First-principles data

| crystal | space group | case | method | remark | result | experimental value |
|---|---|---|---|---|---|---|
| schafarzikite (FeSb2O4) | - | - | r2SCAN+D4 | - | volume per atom 15.5 Å^3/atom | volume = 15.58 Å³/atom (diffraction) |
| AgVO2(IO3)2 | Pccn | - | r2SCAN+D4 | - | theoretical smallest direct band-gap energy E_g,dir 1.48 eV | - |
| B6P | R-3m | - | vdW-DF3-opt2 | - | lattice parameter a 5.981 angstrom; c-axis lattice parameter 11.806 angstrom | a = 5.984, c = 11.85 Å (rhombohedral) |
| Pb2V2O5(SeO3)2 | P-1 | - | HSE | - | lattice parameter a 6.925 angstrom; lattice parameter b 7.232 angstrom; c-axis lattice parameter 9.965 angstrom; unit-cell parameter α 97.34 deg; β angle 93.65 deg; unit-cell parameter γ 95.81 deg | - |
| Ti3O5(OH)2 | C2/m | - | GGA-PBEsol | - | theoretical smallest direct band-gap energy E_g,dir 3.19 eV | Ti3O5(OH)2 (layered trititanate, C2/m): band gap = 3.65 eV (nanostructure, UV-vis diffuse reflectance) |
| BIBO (BiB3O6) | - | - | HSEsol | - | single-crystal elastic constant C33 134 GPa; single-crystal elastic constant C44 10.2 GPa; single-crystal elastic constant C66 72.8 GPa | - |
| B20 FeSi | - | - | BLYP | - | theoretical VBM–CBM gap 0.19 eV | band gap = 0.05 eV (B20 (ε)) |
| zircon-type LuVO4 | I41/amd | - | B3LYP | - | E_form -3.29 eV atom⁻¹ | - |
| IrSe2 (iridium selenide) | Pnma | - | OFR2 | - | E_form -0.39 eV atom⁻¹ | - |
| orthorhombic LaScO3 | Pnma | on the r2SCAN structure | G0W0@r2SCAN, plus r2SCAN's shift by spin-orbit coupling | - | theoretical smallest direct band-gap energy E_g,dir 6.97 eV | band gap = 6.0 eV (onset of optical conductivity) |
| NbFeSb | F-43m | - | PBE+D3 | - | isotropic shear modulus 88.2 GPa; polycrystalline Young's modulus E 227 GPa; isotropic Poisson's ratio 0.290; single-crystal elastic constant C11 339 GPa; single-crystal elastic constant C12 102 GPa; single-crystal elastic constant C13 102 GPa | - |
| siderite (FeCO3) | - | - | MS2, Reuss's bound, as under hydrostatic pressure | - | incompressibility 158 GPa | bulk modulus = 120 GPa (siderite, 298 K) |
| Gd2O3 (gadolinium oxide) | Ia-3 | - | PBE0 | - | E_form -3.58 eV atom⁻¹ | formation enthalpy = -1820 kJ/mol |
| RbCu2VS4 (rubidium copper vanadium sulfide) | Ama2 | - | r²SCAN | - | volume per atom 23.1 Å^3/atom | volume = 22.71 Å³/atom (293 K, diffraction) |
| δ-MoN | P63mc | - | LAK | - | local spin moment on Mo 0.00 μ_B | - |
| Ag2Nb(S2)(P2S6) | Pnma | - | optB88-vdW | - | theoretical smallest direct band-gap energy E_g,dir 1.58 eV | - |
| HoPO4 | I41/amd | - | vdW-DF2 | without LO-TO splitting | highest phonon wavenumber at q = 0 (without LO–TO splitting) 965 1/cm | highest zone-centre phonon = 1057 cm⁻¹ (Raman) |
| calcite-type VBO3 | - | - | LAK | - | local spin moment on V 1.62 μ_B | - |
| Tl2SnS3 (thallium tin sulfide) | C2/m | - | HSEsol | - | theoretical VBM–CBM gap 1.30 eV | band gap = 1.44 eV (indirect) |
| B1 SrTe | - | on the r2SCAN+rVV10 structure | evGW0 | - | theoretical smallest direct band-gap energy E_g,dir 4.30 eV | smallest direct gap = 3.6 eV (optical spectroscopy) |
| L21 Ni2MnIn | - | - | r2SCAN+D4 | - | net magnetic moment μ 1.20 Bohr magnetons per atom | saturation moment per atom = 1.1 μB (powder, ground-state spontaneous magnetisation) |
| TiOCl | Pmmn | - | SCAN | - | E_form -2.66 eV atom⁻¹ | formation enthalpy = -761.5 kJ/mol (FeOCl type, 298 K) |
| Os2Si3 (osmium silicide) | Pbcn | - | HSE06+D3 | - | volume per atom 13.4 Å^3/atom | volume = 13.74 Å³/atom (diffraction) |
| orthorhombic SiSe2 | - | - | optB86b-vdW | - | volume per atom 27.7 Å^3/atom | volume = 28.28 Å³/atom (diffraction) |
| CoPdO2 delafossite | - | - | r2SCANh | - | E_form -1.12 eV atom⁻¹ | - |
| shandite-type Co3Sn2S2 | - | - | GGA-PBEsol | - | longitudinal sound speed c_l 5.27 km s⁻¹; transverse elastic wave velocity 2.97 km s⁻¹; characteristic Debye temperature Θ 398 K | - |
| zinc blende BeTe | - | on the r2SCAN structure | G0W0@r2SCAN | - | theoretical smallest direct band-gap energy E_g,dir 5.04 eV | smallest direct gap = 4.2 eV |
| B1 SrS | - | - | vdW-DF3-opt2 | - | lattice parameter a 5.993 angstrom | a = 6.02 Å |
| Cu3Au-type CrPt3 | - | - | rVV10 | - | lattice parameter a 3.954 angstrom | a = 3.873 Å (diffraction) |
| K3B6O10Br | R3m | on the r2SCAN structure | CAM-B3LYP | - | theoretical smallest direct band-gap energy E_g,dir 9.58 eV | - |
| OsGe2 (osmium germanide) | C2/m | - | revPBE | - | E_form -0.05 eV atom⁻¹ | - |
| Ba2ZnV2O8 (barium zinc vanadium oxide) | P21/c | - | GGA-PBEsol | - | E_form -2.66 eV atom⁻¹ | - |